Calculations on Cs3Rb2Br2I3 (space group I4/mmm) (+1.6% uniaxial strain along [001]) with DFT (PBE) yield a reciprocal of the direction-averaged inverse hole effective mass of 1.143 m_0, a ΔE vs. the undeformed cell of 1.147 meV atom⁻¹ and an applied uniaxial stress (σ > 0 for tension) of 0.443 GPa.
Calculations on LaYLu2O6 (space group P4/mmm) with MS2 yield a reciprocal of the direction-averaged inverse hole effective mass of 0.872 m_0.
With DFT (LDA), we obtain for LaLuAl2O6 (space group P-3m1) a reciprocal of the direction-averaged inverse hole effective mass of 1.696 m_0.
With DFT (PBEsol), we obtain for KLiNb2O6 (space group C2) (ε_biax = +1.6% in the (001) plane) (remark: doubtful) a reciprocal of the direction-averaged inverse hole effective mass of 1.879 m_0.
With DFT (r2SCAN), we obtain for Ba2ZrSnO6 (space group P4/mmm) (ε_biax = +2.4% in the (001) plane) (remark: doubtful) a reciprocal of the direction-averaged inverse hole effective mass of 1.290 m_0.
Calculations on CdP (space group Pbca) with DFT (PBE) yield a reciprocal of the direction-averaged inverse hole effective mass of 0.369 m_0.
Calculations on KCrP2O7 (space group C2) with DFT (PBEsol) (remark: doubtful) yield a reciprocal of the direction-averaged inverse hole effective mass of 6.223 m_0.
With PBE+D3(BJ), we obtain for AlBN2 (space group P-6m2) (under 2 GPa) a reciprocal of the direction-averaged inverse hole effective mass of 1.824 m_0.
With DFT (r2SCAN), we obtain for a sheet of W2SSe3 a reciprocal of the direction-averaged inverse hole effective mass of 0.421 m_0.
With DFT (PBEsol), we obtain for SrAl2ZrO6 (space group P4/mmm) (at 9 GPa) a reciprocal of the direction-averaged inverse hole effective mass of 0.757 m_0.
Calculations on Cs2Ge2Br3I3 (space group Cm) (ε_biax = -1.2% in the (001) plane) with GLLB-SC yield a reciprocal of the direction-averaged inverse hole effective mass of 0.062 m_0.
Calculations on Sc2InAl2N5 (space group R-3m) with DFT (PBE) yield a reciprocal of the direction-averaged inverse hole effective mass of 0.622 m_0.
With PW91, we obtain for wolframite-type nickel tungstate (ε_biax = +1.5% in the (001) plane, all other strains zero) a reciprocal of the direction-averaged inverse hole effective mass of 2.423 m_0 and a maximum atom-resolved spin moment of 1.568 μ_B. Experimentally, unstrained NiWO4 (P2/c) has an ordered moment of 2.25 μB (single crystal, for Ni, single-crystal neutron diffraction).
Calculations on YLuSi2O7 (space group C2/m) (ε_biax = -0.5% in the (100) plane) with DFT (r2SCAN) yield a reciprocal of the direction-averaged inverse hole effective mass of 2.710 m_0, a ΔE vs. the undeformed cell of 0.568 meV atom⁻¹ and an average in-plane stress (tensile positive) of -1.102 GPa.
With SCAN, we obtain for RbPbI2Br (space group P4/mmm) a reciprocal of the direction-averaged inverse hole effective mass of 0.145 m_0.
With WC, we obtain for CsCu3S2 (space group P-3m1) a reciprocal of the direction-averaged inverse hole effective mass of 0.656 m_0.
Calculations on SnPt2S6 (space group P-3m1) with PBE+D3(BJ) (remark: doubtful: the gap is so narrow that the bands may be inverted) yield a reciprocal of the direction-averaged inverse hole effective mass of 1.194 m_0.
With DFT (PBEsol), we obtain for chalcopyrite MgSiP2 (space group I-42d) a reciprocal of the direction-averaged inverse hole effective mass of 0.338 m_0.
Calculations on In6TeSe2S3 (space group Cm) (-3.6% uniaxial strain along [100]) with PBE+D3(BJ) yield a reciprocal of the direction-averaged inverse hole effective mass of 0.206 m_0, a ΔE vs. the undeformed cell of 6.469 meV atom⁻¹ and an applied uniaxial stress (σ > 0 for tension) of -1.975 GPa.
Calculations on Cs2KSbI6 (space group Fm-3m) with DFT (r2SCAN) yield a reciprocal of the direction-averaged inverse hole effective mass of 3.531 m_0.
Calculations on InB2AlN4 (space group P3m1) with DFT (PBE) yield a reciprocal of the direction-averaged inverse hole effective mass of 0.694 m_0.
Calculations on SnGeSi2O8 (space group P1) (ε_biax = -2.4% in the (001) plane) with DFT (PBEsol) (remark: doubtful) yield a reciprocal of the direction-averaged inverse hole effective mass of 3.066 m_0.
With DFT (PBEsol), we obtain for Mg2ZnO3 (space group C2/m) (ε_biax = -2% in the (010) plane) a reciprocal of the direction-averaged inverse hole effective mass of 1.317 m_0, a ΔE vs. the undeformed cell of 9.185 meV atom⁻¹ and an average in-plane stress (tensile positive) of -7.671 GPa.
Calculations on Ag2BaMgP2O8 (space group P-3m1) with DFT (PBEsol) yield a reciprocal of the direction-averaged inverse hole effective mass of 1.552 m_0, a GH of 34.97 GPa, a modulus of elasticity (Hill average) of 93.92 GPa, a c11 of 171.2 GPa and a c12 of 83.87 GPa.